When BaMgAu (P4/nmm) is calculated with hybrid DFT (HSE06), the computed VBM–CBM gap is 0.00 eV.
When Pb8Te (001) (I4/mmm) (5.0 Å film) is calculated with hybrid DFT (HSE06), the computed VBM–CBM gap is 0.00 eV.
When the (010) surface of GeSi3C3Sn (Amm2) (13.8 Å film) is calculated with hybrid DFT (HSE06), the computed VBM–CBM gap is 0.00 eV.
We ran rev-vdW-DF2 on YSc4 (I4/mmm) and found that its computed VBM–CBM gap is 0.00 eV.
In experiments on Sn3O4 (P21/c), the band gap is 2.61 eV (nanostructure, diffuse reflectance). When a two-dimensional crystal of tritin tetroxide (P2_1/c) (2 layers) is calculated with HSE06+D3, the computed VBM–CBM gap is 2.74 eV.
We ran hybrid DFT (HSE06) on nickel metasilicate (001) (C2/c) (7.3 Å film) (remark: doubtful: the cells may differ in a second way, such as a distortion that only some of them made, so their differences needn't come from the stated change) and found that its computed VBM–CBM gap is 3.48 eV.
When BaSr2Sc2O6 (101) (I4/mmm) (12.0 Å film) is calculated with SCAN+rVV10, the computed VBM–CBM gap is 2.87 eV.
We ran HSEsol on Pd2GeO6 (C2/m) and found that its computed VBM–CBM gap is 2.81 eV.
When PbSi7C2 (Cm) is calculated with DFT (r2SCAN), the computed VBM–CBM gap is 0.00 eV.
We ran HISS+SOC on AgS2 (Pa-3) and found that its computed VBM–CBM gap is 0.00 eV.
We ran hybrid DFT (HSE06) on Ti3Zn2N (P4132) and found that its computed VBM–CBM gap is 0.00 eV.
We ran HISS+SOC on Au3Sb2 (010) (Pbam) (12.6 Å film) and found that its computed VBM–CBM gap is 0.00 eV.